Computed values

TlNaTiF₆ (space group #216), same cell size and shape as KNaTiF₆ by DFT (PBE) → lowest zone-centre optic mode frequency (negative when imaginary) 57.48 cm^-1, mean electronic dielectric constant ε∞ 2.495
Ga₂AlAs₃ (space group #156), under uniaxial strain of +2% in the [112̄0] direction by DFT (PBEsol) → cell volume per atom 23 Å^3/atom
PtAgPb (space group #74), shear strain of +1.5% between the [010] and [100] directions by DFT (LDA) → average DOS within approximately ±0.2 eV of the Fermi level 0.645 states/eV per atom, E(ε) − E(0) 0.253 meV/atom, shear stress component 0.282 GPa
KTlAl₂F₈ (space group #65), -1% (001) biaxial strain by DFT (PBEsol) → theoretical lowest direct bandgap 5.834 eV
ZnGePAs (space group R3m) by DFT (LDA) → average DOS within approximately ±0.2 eV of the Fermi level 0.207 states/eV per atom, Fermi velocity averaged over the Fermi surface 4.712 10⁵ m/s
ZrSiO₄ (space group #5) by PBEsol+U → theoretical lowest direct bandgap 4.957 eV
BaAlSi (space group P-6m2), -1% biaxial strain in the (0001) plane by DFT (r2SCAN) → lowest zone-centre optic mode frequency (negative when imaginary) 114.4 cm^-1
Na₂As₂SnS₆ (space group #147) by DFT (PBEsol) → reciprocal of the direction-averaged inverse hole effective mass 1.009 m0, Voigt–Reuss–Hill shear modulus 17.25 GPa, Hill Young's modulus EH 44.20 GPa, elastic stiffness c11 76.98 GPa, elastic stiffness c12 30.56 GPa
B2 CoGa by DFT (PBE) (remark: without LO-TO splitting) → ω_max(Γ) 230 cm^-1
Sr₂ZrPbO₆ (space group #225) by DFT (PBEsol) → theoretical energy band gap 2.8 eV
ZnGeN₂ (space group #160), -1.6% (0001) biaxial strain by DFT (LDA) (remark: without LO-TO splitting) → ω_max(Γ) 804 cm^-1 [expt.: unstrained ZnGeN2 (Pna21): highest zone-centre phonon 785.9 cm⁻¹ (single crystal, polarized micro-Raman)]
L12 LaPb₃ (space group #221) by RPBE → cell volume per atom 32 Å^3/atom [expt.: volume 29.52 Å³/atom (diffraction)]
CdZn₃Se₂Te₂ (space group #6) by DFT (PBEsol) → heat of formation -0.5 eV per atom
ZrGeSi₂O₈ (space group #12), +0.8% (001) biaxial strain by GW (G0W0 from PBE) → theoretical energy band gap 4.9 eV
VFeNiGe (space group #216) by SevenNet-l3i5 (machine-learned potential) → heat of formation -0.2 eV per atom
tetragonal CsO₂ (space group #139), +1% (001) biaxial strain by DFT (PBEsol) (remark: without LO-TO splitting) → ω_max(Γ) 1191 cm^-1 [expt.: unstrained CsO2 (I4/mmm): highest zone-centre phonon 1134 cm⁻¹ (powder, 295 K, Raman)]